Calculated properties

Compound, Symmetry, System, Theory, Remark, Result, experiment
YbSi, #63, [100] axis strained uniaxially by +0.8%, r²SCAN+D3(BJ), -, DOS within ~0.2 eV of EF 0.315 states/eV per atom; mean Fermi velocity ⟨vF⟩ 3.743 10⁵ m/s; E_strained − E_unstrained 0.399 meV per atom; uniaxial normal stress (compression negative) 0.735 GPa, -
AlTaO₄, #36, "(001) biaxial strain, ε = -1.5%", DFT (PBEsol), -, unit cell dimension a 3.564 angstrom; b-axis length 15.70 angstrom; lattice parameter c 5.028 angstrom; mass density 6.422 g/cm^3; mean nearest-neighbour distance 1.830 angstrom; shortest Ta nearest-neighbour distance 1.813 angstrom, "unstrained AlTaO4 (alumotantite, Pbcn): density = 7.47 g/cm³"
PbTe, P63/mmc, -, B3PW91, "doubtful: the step to a band edge, which was taken from another method's bands, may not hold here", computed Eg 0.87 eV, PbTe (Fm-3m): band gap = 0.3 eV (298 K)
KMgScN2, P-4m2, +0.8% uniaxial strain along [001], PBE+rVV10L, without LO-TO splitting, highest optical phonon frequency at Γ 493 1/cm, -
Cs₂AgAlI₆, #123, -, PET-OMAD-S (machine-learned potential), -, lowest zone-center optical phonon frequency (negative if imaginary) -141.2 1/cm, -
Cu₂Cl₃, #167, -, DFT (PBEsol), -, computed Eg 0.00 eV, -
cubic ZrN, -, -, DFT (PBEsol), -, volume per atom 11.9 Å³/atom, volume = 11.99 Å³/atom (diffraction)
TiNb₄C₂N₃, #166, pressurized to 5 GPa, PW91, doubtful, DOS within ~0.2 eV of EF 0.391 states/eV per atom, -
MgZnSe₂, #166, [0001] axis strained uniaxially by +1%, DFT (PBEsol), doubtful: the gap is so narrow that the bands may be inverted, hole effective mass (harmonic mean over directions) 0.580 m_0, -
Ni3Pd3Sn2, Pmm2, on the lattice of Ni3Cu3Sn2, DFT (PBEsol), -, DOS within ~0.2 eV of EF 0.474 states/eV per atom, -
K₃InCl₆, #225, pressurized to 1.5 GPa, LAK, -, computed Eg 4.93 eV, -
Al₄Sb₃P, #215, -, DFT (PBEsol), -, computed minimum vertical band gap 0.870 eV, -
gamma-ZrH, -, pressurized to 3 GPa, DFT-LDA, -, lowest zone-center optical phonon frequency (negative if imaginary) 145.5 1/cm, -
YSc2F9, Cmmm, -, PET-MAD-S 1.6 (machine-learned potential), -, incompressibility 89 GPa, -
face-centered cubic Au, -, -, r2SCAN meta-GGA, -, volume per atom 17.6 Å³/atom, volume = 16.96 Å³/atom (diffraction)
Ti₂SiGe, #12, applied [001]–[010] shear of +3.6%, r2SCAN meta-GGA, -, mean nearest-neighbour distance 2.593 angstrom; shortest Si nearest-neighbour distance 2.593 angstrom; d_max from Si to its first coordination shell 2.948 angstrom, -